Calculated properties

A sheet of W2S3Se in Pm (1 layer) was studied in rev-vdW-DF2, where its computed E_g equals 1.8 eV.
Within HSE06@PBE, the Ga3PAs2(100) surface in Pmn2_1, no. 31 (film thickness 5.9 Å) is found to have a computed E_g of 0.9 eV.
The (100) surface of Li2AgAlN2 in Pmn21 (9.7 Å film) was studied in HSE06@PBE (remark: doubtful: the cells may differ in a second way, such as a distortion that only some of them made, so their differences needn't come from the stated change), where its computed E_g equals 1.9 eV.
Within HSE03, Cd2P3I in C2/c, no. 15 is found to have a computed E_g of 1.6 eV. As measured, Cd2P3I (C2/c) has a band gap of 1.74 eV (powder).
CeAgSb2 in P4/nmm, no. 129 was studied in DFT (r2SCAN), where its computed E_g equals 0.0 eV. In experiments on it, the band gap is 0 eV (a metal, no gap).
the Cu2InAlO4(10-10) surface in P-3m1, no. 164 (film thickness 10.8 Å) was studied in DFT-PBE, where its computed E_g equals 0.4 eV.
Within WC, the Li3Ga2(0001) surface in R-3m, no. 166 (film thickness 18.4 Å) is found to have a computed E_g of 0.0 eV.
chalcopyrite silver gallium diselenide in I-42d, no. 122 was studied in DFT-PBEsol, where its computed E_g equals 0.2 eV. Experiment gives AgGaSe2 (I-42d) a band gap of 1.83 eV (chalcopyrite, 300 K).